HgCdSTe in R3m, rhombohedral, under biaxial strain of -2.4% in the (10-10) plane by HSE06 → elastic strain energy 8.053 meV per atom, average in-plane stress (tensile positive) -1.768 GPa
CuAu2 in Immm, orthorhombic, with the lattice vectors of Au2Ag by r2SCAN → lowest zone-centre optic mode frequency (negative when imaginary) 45.78 cm-1
Cu4AuZr in P6/mmm, hexagonal by r2SCAN → lowest zone-centre optic mode frequency (negative when imaginary) 63.18 cm-1
hexagonal CrSi2 by SevenNet-l3i5 (machine-learned potential) → lowest zone-centre optic mode frequency (negative when imaginary) 121.2 cm-1
GaB3As3Bi in P3m1, trigonal by MS1 → calculated minimum vertical band gap 0.420 eV
CdBe2S2Se in Cmc21, orthorhombic by PBEsol → B_0 79 GPa
In3Cd2NaBa6 in Immm, orthorhombic by PBEsol → average bond length from Na to its 8 closest atoms 3.735 angstrom
SnTi3 in Cmcm, orthorhombic by vdW-DF-C09 → volume 18 Å³/atom
Zn2MgTe3 in Cmc21, orthorhombic by r2SCAN+D4 → calculated E_gap 2.3 eV
Co2CdO3 in P3m1, trigonal by MACE-MPA-0 (machine-learned potential) (remark: not the ground state) → volume 14 Å³/atom
In2GaPBi2 in P3m1, trigonal by PET-OMat-S (machine-learned potential) (remark: metallic, and in good metals electrons carry most of the heat; the lattice part leaves out scattering by electrons, so may be too high) → lowest zone-centre optic mode frequency (negative when imaginary) 21.78 cm-1, average κ_L at 300 K 1.773 W m-1 K-1, κ_ph(300 K) perpendicular to the c axis 1.939 W m-1 K-1, c-axis lattice thermal conductivity at 300 K 1.441 W m-1 K-1, mean phonon thermal conductivity κ_ph at 300 K, excluding phonon-isotope scattering 1.776 W m-1 K-1
Ni3ZnY2 in R-3m, rhombohedral by PBEsol → C33 183.7 GPa, C44 28.20 GPa, ν_VRH 0.333, longitudinal wave velocity of the polycrystalline aggregate 4.858 km/s, polycrystalline shear wave velocity 2.429 km/s, elastic Debye temperature θ_D 325.1 K
AlNb2C in R-3m, rhombohedral by r2SCAN+SOC → formation energy from the elements -0.5 eV per atom
Mg4RbSb3 in P4/mmm, tetragonal by r2SCAN (remark: without LO-TO splitting) → ω_max(Γ) 279 cm-1
CsLaTe2 in R3m, +2.4% uniaxial strain along [11-20] by DSH → calculated minimum vertical band gap 3.365 eV
LaKO2 in R-3m, rhombohedral by PBEsol → a 3.691 angstrom, unit-cell parameter c 18.50 angstrom, mass per unit volume 4.794 g/cc, mean nearest-neighbor separation 2.543 angstrom, shortest O–neighbor distance in the first coordination shell 2.440 angstrom, longest center-to-vertex distance in the O coordination polyhedron 2.440 angstrom [measured: a = 3.7, c = 18.71 Å (α-NaFeO2 type, X-ray powder diffraction), density 4.72 g/cm³ (α-NaFeO2 type, X-ray density)]
CuPd2Zr in I4/mmm, tetragonal by HISS → calculated E_gap 0.0 eV
LiIn3P2Se2 in P-4m2 by MACE-MPA-0 (machine-learned potential) → volume 27 Å³/atom
Ag2LaSrGe2 in P-3m1, trigonal by r2SCAN (remark: without LO-TO splitting) → ω_max(Γ) 188 cm-1
wurtzite MgTe in P63mc, hexagonal, under uniaxial strain of -3% in the [11-20] direction, other dimensions fixed by r2SCAN → mean nearest-neighbor separation 2.767 angstrom, shortest Mg–neighbor distance in the first coordination shell 2.767 angstrom, longest center-to-vertex distance in the Mg coordination polyhedron 2.782 angstrom
MgAs2 in Pna21 by r2SCAN → mass per unit volume 3.583 g/cc, mean nearest-neighbor separation 2.472 angstrom, a 10.26 angstrom, unit-cell edge length b 5.616 angstrom, unit-cell parameter c 5.605 angstrom, average bond length from As to its 4 closest atoms 2.535 angstrom
Sn2SiC3 in Imm2, orthorhombic by PBEsol → hole effective mass (harmonic mean over directions) 0.339 m_0, Hill-averaged shear modulus G_H 111.0 GPa, polycrystalline Young's modulus (Hill) 270.4 GPa, frequency of the highest optical mode at Γ in the computed cell 777.2 cm-1, E_mix (ref. SiC and SnC, both F-43m) 52.27 meV per atom, ν_VRH 0.218
PdPtNi2 in P4/mmm, on the lattice of FePtNi2 by HSE06 (remark: without LO-TO splitting) → ω_max(Γ) 270 cm-1
Zn4CdS3Te2 in R3m, rhombohedral by PBEsol → formation energy from the elements -0.6 eV per atom
CdCuAgSiTe4 in I-4, tetragonal, under biaxial strain of -1% in the (110) plane by SevenNet-l3i5 (machine-learned potential) → elastic strain energy 1.229 meV per atom, average in-plane stress (tensile positive) -0.642 GPa
BeMg3P2O in P4/mmm, tetragonal by Hartree-Fock → calculated E_gap 5.7 eV
GaIn5Sb5As in P3m1, trigonal by PBEsol → lowest zone-centre optic mode frequency (negative when imaginary) 22.90 cm-1
SrMgSb in I4/mmm, at 8 GPa by r2SCAN → a 4.398 angstrom, unit-cell parameter c 15.94 angstrom, mass per unit volume 5.033 g/cc, mean nearest-neighbor separation 3.045 angstrom, shortest Sb–neighbor distance in the first coordination shell 2.972 angstrom, longest center-to-vertex distance in the Sb coordination polyhedron 3.262 angstrom
AlB2-type TaB2 in P6/mmm, hexagonal, -3% uniaxial deformation along [11-20] by HSE06 → volume 9 Å³/atom [measured: unstrained TaB2 (P6/mmm): volume 8.93 Å³/atom (diffraction)]
monoclinic Cu2GeS3, +1.6% uniaxial deformation along [001] by PBEsol (remark: doubtful: the gap is so narrow that the bands may be crossed or inverted) → calculated E_gap 0.1 eV [measured: unstrained Cu2GeS3 (Cc): band gap 1.59 eV (exciton photoluminescence)]
Sr2STe in P4/mmm, tetragonal, with the lattice vectors of Ba2STe by HSE06 (remark: without LO-TO splitting) → ω_max(Γ) 130 cm-1
AuY2Ge in Amm2, orthorhombic, with the lattice vectors of Y2PdGe by r2SCAN → D(E) averaged from about 0.2 eV below to about 0.2 eV above E_F 0.386 states/eV per atom, avg. Fermi velocity v_F 4.144 10⁵ m/s